ZrTi2Al [Cmcm, No. 63] by DFT-r2SCAN -> enthalpy of formation -0.28 eV/atom
SrIr2Al4 [I4/mcm], (110) surface by DFT-r2SCAN -> surface energy per unit area 1.16 J/m^2
HfVMoGa4 [I-4m2, No. 119] by DFT-r2SCAN -> mean atomic volume 15.5 Å3/atom
(11-20)-oriented RbPd5 surface [P6/mmm, No. 191] by DFT-PBE -> E_vac − E_F 3.81 eV
Ru: the Ru(0001) surface with 1 B and 2 C added, structure 36ab89 by our DFT code (PBEsol) -> ΔE vs. initial structure -1.20 eV
RbAu5 [P6/mmm] by DFT-r2SCAN -> magnetization M 0.00 μ_B/atom
SiH2(NMe2)(NEt2), 120 °C by B3LYP-D3(BJ) -> transition-structure energy on the oxide substrate 0.16 eV, reaction energy E_rxn on the oxide substrate -0.73 eV
thallium trichloride [C2/m, No. 12] by DFT-HSE06 -> calculated minimum direct band gap 3.40 eV
aluminum-doped 4H-SiC with a doping concentration of 10^17.2 cm⁻³, annealed at 1200 °C after growth at 1400 °C, an anion share of 1 and a hydrogen pressure of 10^−1 bar by VASP (PBEsol with hybrid band edges) (remark: hydrogen from H2 or its compound with the anion, whichever gives it the lower chemical potential; in holes, at the solubility limit) -> doping limit in cm⁻³ (log10) 16.64
Hf2Ga3Bi [Cmcm, No. 63] by DFT-r2SCAN -> mean atomic volume 19.6 Å3/atom
Be2(BO3)(OH) [P21, No. 4] by r2SCAN+rVV10 -> enthalpy of formation -2.55 eV/atom
LaClF2 [Cmcm, No. 63] by DFT-r2SCAN -> enthalpy of formation -3.92 eV/atom
threefold-coordinated F adjacent to Y in 3 nm HfO2 on 1.4 nm SiO2 by DFT-PBEsol -> equivalent oxide thickness t_eq 2.08 nm
Ca3(CN2)S2 [C2/m] by DFT-r2SCAN -> enthalpy of formation -1.70 eV/atom
PaAu2In [Fm-3m, No. 225] by DFT-r2SCAN -> magnetization M 0.00 μ_B/atom
calcium silicofluoride [R-3, No. 148] by an estimate of Ce³⁺'s light (PBEsol ΔSCF and a learned potential's force constants) -> predicted Stokes shift ΔS of the Ce³⁺ activator 0.10 eV, estimated FWHM of each of the two Ce³⁺ emission bands at 300 K 131 meV
(01-12)-oriented TbScCl6 surface [R-3, No. 148] by r2SCAN+rVV10 -> CO adsorption energy E_ads from the exchange-correlation functional used in this trial -0.73 eV
Co4SiP [Pmn21, No. 31] by DFT-r2SCAN (remark: the magnetic order is undecided) -> magnetization M 0.50 μ_B/atom
SrAgGe [P63/mmc, No. 194] by DFT-PBE -> mean atomic volume 26.4 Å3/atom
BPSe2S2 [P-4, No. 81] by r2SCAN+rVV10 -> elastic modulus 68 GPa
4H-SiC, doped with 10^19.6 cm⁻³ Al and 10^17.2 cm⁻³ Sn, grown at 1950 °C with anion share 0.5 and 10^−1 bar of hydrogen by VASP (PBEsol with hybrid band edges) (remark: hydrogen from H2 or its compound with the anion, whichever gives it the lower chemical potential) -> log₁₀(p/cm⁻³) 17.04, acceptor level E_A 0.354 eV, supersaturation Δμ 0.253 eV
WSiB [Cmcm] by DFT-r2SCAN -> mean atomic volume 11.0 Å3/atom
Ba2PdH [I41/amd, No. 141] by DFT-r2SCAN -> mean atomic volume 30.3 Å3/atom
Cd3Zn2Cl10 [R-3m, No. 166] by r2SCAN+rVV10 -> calculated band gap of the free-standing monolayer 2.88 eV